First-principles data

Ba2NiP2 (I4/mmm), at 2 GPa by HSE06 => largest local spin magnetic moment μ_spin 1.167 μB
Rb2AgHoF6 (P4/mcc) by PBEsol => largest local spin magnetic moment μ_spin 3.814 μB, ΔE relative to the I4/m configuration 26.04 meV per atom
CuMoO4 (Cmcm), +2.4% uniaxial strain along [100] by HSE06 => largest local spin magnetic moment μ_spin 0.771 μB, total energy per atom referenced to zero strain 4.098 meV per atom, uniaxial tensile stress (negative in compression) 4.362 GPa
VTi3S4Te4 (P3m1), on the lattice of VSn3S4Te4 by HSE06 => largest local spin magnetic moment μ_spin 1.958 μB
SrV10O15 (Cmce), +3% uniaxial strain along [010], other dimensions held by PBEsol => largest local spin magnetic moment μ_spin 1.276 μB, total energy per atom referenced to zero strain 8.679 meV per atom, uniaxial tensile stress (negative in compression) 9.084 GPa
Ti2NbMoSe8 (Cm) by HSE06 => largest local spin magnetic moment μ_spin 0.473 μB
CsRb2MnO4 (I-42m), at 1 GPa by LDA => largest local spin magnetic moment μ_spin 1.528 μB
ScMnCl5 (C2/c), spins up-up-down-down by r2SCAN => largest local spin magnetic moment μ_spin 4.273 μB, E − E(FM start) -0.896 meV per Mn atom
MnAsS4 (C2/m), spins up-up-down by rev-vdW-DF2 => largest local spin magnetic moment μ_spin 2.329 μB, E − E(FM start) 39.01 meV per Mn atom, density of states N(E) averaged over approximately EF ± 0.4 eV 0.296 states/eV per atom, spin polarisation near the Fermi level -16.41 %
fluorite-type AmO2, +0.75% biaxial strain in the (001) plane by HSE06 => largest local spin magnetic moment μ_spin 4.730 μB, total energy per atom referenced to zero strain -84.25 meV per atom, average in-plane stress (tensile positive) 2.208 GPa
GdAgOSe (P4/nmm), +3% biaxial strain in the (001) plane by r2SCAN => largest local spin magnetic moment μ_spin 6.754 μB, total energy per atom referenced to zero strain 15.57 meV per atom, average in-plane stress (tensile positive) 4.318 GPa
CsKReBr6 (F-43m) by LDA+U (remark: not the ground state) => largest local spin magnetic moment μ_spin 1.743 μB
MnSnS3 (P21/m), spins ferromagnetic by HSEsol => largest local spin magnetic moment μ_spin 4.317 μB
K2FeRuO6 (R3m), -1.5% uniaxial strain along [0001], other dimensions held by HSE06 => largest local spin magnetic moment μ_spin 1.894 μB
In2PbFeCl6 (R-3) by PBEsol+SOC => largest local spin magnetic moment μ_spin 3.447 μB, maximum absolute local orbital moment 0.259 μB
FeSbO4 (I41md) by PBEsol => largest local spin magnetic moment μ_spin 3.672 μB
Mn2PbAl (P4/mmm) by HSE03 (remark: doubtful: the cells may differ in a second way, such as a distortion that only some of them made, so their differences needn't come from the stated change) => largest local spin magnetic moment μ_spin 3.997 μB
Ruddlesden–Popper Sr4Cr3O10, +1.6% biaxial strain in the (001) plane by HSE06 (remark: not the ground state) => largest local spin magnetic moment μ_spin 2.241 μB
Li2NiBr5 (Cm), +0.8% biaxial strain in the (010) plane by r2SCAN => largest local spin magnetic moment μ_spin 0.737 μB
V2AgO6 (P-1), at 2 GPa by r2SCAN => largest local spin magnetic moment μ_spin 0.102 μB
Ba3SrIr2O9 (P-3m1) by HSE06 => largest local spin magnetic moment μ_spin 1.182 μB
RbMgCrCl6 (P312), spins alternating (0001) planes by PBEsol => largest local spin magnetic moment μ_spin 2.825 μB, E − E(FM start) -0.15 meV per Cr atom
VW3S4Te4 (P3m1) by TPSS (remark: doubtful) => largest local spin magnetic moment μ_spin 0.775 μB
CsFeI2Br (C2/m), spins up-up-down by mTASK => largest local spin magnetic moment μ_spin 3.638 μB
Pb2ZnReO6 (I4/m) by HSE06 => largest local spin magnetic moment μ_spin 0.918 μB
CoRh2Se4 (C2/m) by MGGAC => largest local spin magnetic moment μ_spin 2.421 μB
Ba2TbSbO6 (Fm-3m) by LDA => largest local spin magnetic moment μ_spin 5.868 μB
double perovskite Sr2CrSbO6 (C2/m), spins parallel by PBEsol+U => largest local spin magnetic moment μ_spin 2.633 μB [measured: Sr2CrSbO6 (P-1): ordered moment = 2.368 μB (for Cr, 2 K, neutron powder diffraction)]
BaRhSbO6 (P-31c) by PBEsol => largest local spin magnetic moment μ_spin 1.012 μB
KRuO3 (P21/c), -0.5% biaxial strain in the (001) plane by optPBE-vdW => largest local spin magnetic moment μ_spin 0.614 μB
CdNi2Br6 (P-31m) by optB88-vdW+U => largest local spin magnetic moment μ_spin 1.628 μB
C5H13Cl3N2Mn (P21) by rVV10 => largest local spin magnetic moment μ_spin 4.148 μB